Calculated properties

compound & space group & system & method & remark & result & measured \\
\hline
(110) chalcopyrite ZnGeP2 surface & I-42d & slab thickness = 5.8 Å & DFT-LDA & - & electron affinity (EA) 5.3 eV & ZnGeP2 (I-42d): electron affinity 3.58 eV \\
titanium chromium aluminum carbide TiCrAlC & P-3m1 & (10-10) surface, slab thickness = 7.7 Å & DFT (PBEsol) & doubtful & vacuum work function 3.7 eV & - \\
MgFeClI2Br & - & sheet & HSE06 hybrid DFT & doubtful & theoretical VBM–CBM gap 2.5 eV & - \\
zirconium nitride ZrN & P63/mmc & (10-10) surface, slab thickness = 8.2 Å & DFT-LDA & - & avg. NN distance rNN 2.202 Å; slab thickness between the outermost nuclei 6.815 Å; shortest interatomic distance d_min 2.169 Å & - \\
tungsten molybdenum sulfide WMoS4 & Pmmn & two-dimensional structure, 2 monolayers & r2SCAN+D3(BJ) & - & conduction-band effective mass 0.42 mₑ & - \\
tungsten molybdenum nitride WMoN2 & P3m1 & - & DFT (PBE) & doubtful: it includes the strain energy of another functional's geometry & E_f -0.3 eV atom⁻¹ & - \\
ZrTiO4 & Pmma & (100) surface, 3.9 Å film & r2SCAN+D3(BJ) & - & electron affinity (EA) 4.1 eV & - \\
HfTi2N3 & I4/mmm & (110) surface, 6.5 Å film & r2SCAN meta-GGA & - & density of states N(E) averaged over approximately EF ± 0.2 eV 0.354 states/eV per atom & - \\
TaWC2 & Pmm2 & neutral Ta vacancy, 32-atom cell & r2SCAN+rVV10 & - & density of states N(E) averaged over approximately EF ± 0.4 eV 0.417 states/eV per atom & - \\
BaFe2Al9 intermetallic & P6/mmm & Au substituting for Fe, 25% Au doping & DFT-LDA & - & density of states N(E) averaged over approximately EF ± 0.4 eV 0.355 states/eV per atom & - \\
aluminum gallium nitride AlGa3N4 & Cm & (010) surface, slab thickness = 8.0 Å & HSE06@PBE & - & ionization potential 6.6 eV & - \\
anti-Th3P4-type La4Sb3 & - & neutral interstitial B atom, 28 atoms/cell & LAK & - & density of states N(E) averaged over approximately EF ± 0.4 eV 0.742 states/eV per atom & - \\
rhombohedral K2Sn2O3 & - & - & DFT-LDA & - & V/N 20 Å^3/atom & volume 21.28 Å³/atom (diffraction) \\
(110) Heusler ZrCu2Al surface & Fm-3m & slab thickness = 6.6 Å & DFT-LDA & - & density of states N(E) averaged over approximately EF ± 0.2 eV 0.616 states/eV per atom & - \\
indium antimonide InSb & - & (110) surface, slab thickness = 11.5 Å & optB88-vdW & - & electron affinity (EA) 4.0 eV & electron affinity 4.59 eV (single crystal, (110) face, photoelectric threshold minus gap) \\
rock-salt HfN & Fm-3m & (001) surface, 6.8 Å film & DFT (PBEsol) & - & E_surf 1.7 J/m2 & - \\
tin silicide SnSi & Pmma & (100) surface, hydrogen-terminated film, 8.4 Å thick & DFT-LDA & - & electron affinity (EA) 3.5 eV & - \\
indium arsenide InAs & - & (110) thin film, approximately 9 Å thick, with N on the outermost As sites & DFT (PBE) & - & ionization potential 4.8 eV & - \\
GeSe2 & P-3m1 & two-dimensional structure, 1 ML & r2SCAN meta-GGA & doubtful: it includes the strain energy of another functional's geometry & E_f -0.1 eV atom⁻¹ & - \\
(11-20) rhombohedral Bi surface & R-3m & slab thickness = 9.2 Å & PET-OMAD-S (machine-learned potential) & - & E_surf 0.3 J/m2 & Bi (phase not stated): mean surface energy 0.521 J/m² (512 K, in vacuum or argon) \\
barium iodide BaI2 & Pnma & - & r2SCAN meta-GGA & - & V/N 43 Å^3/atom & volume 42.18 Å³/atom (diffraction) \\
BaAl4 intermetallic & I4/mmm & (100) surface, slab thickness = 18.1 Å & DFT (PBE) & doubtful & density of states N(E) averaged over approximately EF ± 0.2 eV 0.310 states/eV per atom & - \\
Be3La2As4 & P-6m2 & - & rSCAN & - & E_f -0.8 eV atom⁻¹ & - \\
InAlSe2 & Cm & - & HSE06@PBE & - & theoretical VBM–CBM gap 1.8 eV & - \\